Simulation summary

| Crystal | Space group | Functional | Remark | Formation enthalpy [eV per atom] | measured |
|---|---|---|---|---|---|
| Al4P2AsSb | Pmm2 | SCAN | doubtful: it includes the strain energy of another functional's geometry | -0.53 | - |
| ZrMoNi6 | Pmm2 | DFT-PBEsol | doubtful: it includes the strain energy of another functional's geometry | -0.27 | - |
| ordered Sc0.5Al0.5N | P3m1 | DFT-PBE | - | -1.45 | - |
| ordered PbTe0.75Se0.25 | R3m | PET-OMat-S (machine-learned potential) | - | -0.44 | - |
| Sn2Si4CGe5 | P3m1 | PET-OMat-S (machine-learned potential) | - | 0.30 | - |
| Zr2Si3C5 | R3m | SCAN | doubtful: it includes the strain energy of another functional's geometry | -0.15 | - |
| α-quartz GeO2 | P3221 | PBE+D3(BJ) | doubtful: it includes the strain energy of another functional's geometry | -1.63 | formation enthalpy = -550 kJ/mol (298 K, thermochemical tables) |
| Si5C3 | P-43m | DFT-PBEsol | - | 0.16 | - |
| HfTa3Si4 | Pmm2 | DFT-PBE | - | -0.29 | - |
| Mg2Hg3Zn3S8 | P3m1 | DFT-PBE | - | -0.67 | - |
| HfSnPtSe6 | P3m1 | PBE+D3(BJ) | - | -0.68 | - |
| Cd2WGeO6 | R3 | WC | doubtful: it includes the strain energy of another functional's geometry | -1.50 | - |